DFT-r2SCAN gives Ba$_{2}$Si$_{3}$O$_{8}$ (P2$_{1}$) (-1.5% isotropic strain within the (001) plane) a lowest q = 0 optical phonon frequency ν$_{opt}$ (minus sign if imaginary) of 57.40 1/cm, an average ε$_{∞}$ of 2.709 and a direction-averaged n(0) of 1.646. In experiments on unstrained Ba2Si3O8 (P21/c), the refractive index is 1.617 (powder, at 656 nm, least principal value, immersion). DFT-r2SCAN predicts that ordered PbSnS$_{0.5}$Se$_{1.5}$ (P4mm) has a cell volume per atom of 28.0 Å3/atom.